First-principles data

FeTi₂Si₂ (space group P4/mbm); DFT-PBEsol; bulk modulus 176 GPa
Pt₃AgCu₄ (space group Pmm2); EAM (force field); bulk modulus 160 GPa
TiNbMnRu (space group F4̄3m); PET-OMat-S (machine-learned potential); bulk modulus 207 GPa
Ba₅Ta₂Nb₂O₁₅ (space group P3m1); MACE-MPA-0 (machine-learned potential); bulk modulus 113 GPa
Zr₃Ge₂ (space group P4/mbm); PET-OMat-S (machine-learned potential); bulk modulus 118 GPa
V₃Sn₅Ge (space group C2); DFT-PBEsol; bulk modulus 112 GPa
macedonite (lead titanium oxide); WC (remark: doubtful: it relaxed to a cell whose proportions differ from the given one's by over 8%); bulk modulus 108 GPa [experiment: bulk modulus 85.7 GPa (tetragonal perovskite, X-ray diffraction)]
Cd5S2SeTe2 (space group Cm); Stillinger-Weber (force field); bulk modulus 50 GPa
Mg₁₄YSc (space group P4/mmm); BEEF-vdW; bulk modulus 39 GPa
Ni2AuSn2Sb2 (space group R-3m); SevenNet-0 (machine-learned potential); bulk modulus 82 GPa
Ti₂NiPd₃Si₂Ge₂ (space group C2); PET-OMat-S (machine-learned potential); bulk modulus 139 GPa
ScSeS (space group P21); MACE-MPA-0 (machine-learned potential); bulk modulus 52 GPa
Pt₄Cu₅Al (space group P1̄); EAM (force field); bulk modulus 163 GPa
ordered Mg₀.₅Hg₀.₅Te (space group Pmn2₁); PET-OMAD-S (machine-learned potential); bulk modulus 37 GPa
MgCu₂I₄ (space group I4̄2m); DFT-r2SCAN; bulk modulus 21 GPa
GaF₃ (gallium trifluoride) (space group R3̄m); DFT-PBEsol (remark: doubtful: two programs disagree under PBEsol); bulk modulus 120 GPa [experiment: GaF3 (R-3c): bulk modulus 28 GPa (powder, angle-dispersive X-ray diffraction up to 10 GPa)]
BeZn3S4 (space group I-42m); PET-OMat-S (machine-learned potential); bulk modulus 75 GPa
ordered Cd₀.₂₅Hg₀.₂₅Zn₀.₅Te (space group I4̄); DFT-PBEsol; bulk modulus 46 GPa
Ti₂Cr₂CN₃ (space group R3̄m); MACE-MPA-0 (machine-learned potential); bulk modulus 251 GPa
Ca2GeO4 (space group Fddd); DFT-HSE06; bulk modulus 98 GPa
YScRhPd (space group Imm2); DFT-PBEsol; bulk modulus 122 GPa
V5Mo4Rh (space group P4/mmm); MACE-MPA-0 (machine-learned potential); bulk modulus 257 GPa
Hf4FeGa (space group P4/mcc); DFT-PBEsol; bulk modulus 114 GPa
Mg3Ni2In2 (space group R-3m); DFT-PBEsol; bulk modulus 76 GPa
ScNi₃PtAu (space group R3m); DFT-r2SCAN; bulk modulus 184 GPa
La₂Y₂BiSb (space group Imma); DFT-PBEsol; bulk modulus 59 GPa
Nb₄CoAs (space group P4/mcc); SevenNet-l3i5 (machine-learned potential); bulk modulus 210 GPa
AgSbSeS₂ (space group Cm); PET-OMat-S (machine-learned potential); bulk modulus 29 GPa
SrLa₂Sn₂ (space group P4/mbm); MACE-MPA-0 (machine-learned potential); bulk modulus 37 GPa
Sn₃S₄Se₂ (space group C2/m); SevenNet-l3i5+D3(BJ) (machine-learned potential); bulk modulus 32 GPa
Nb₂MnFe₂Al (space group Cmcm); DFT-PBEsol; bulk modulus 212 GPa
ordered K₀.₂₅Na₀.₇₅H (space group Pm3̄m); DFT (LDA); bulk modulus 24 GPa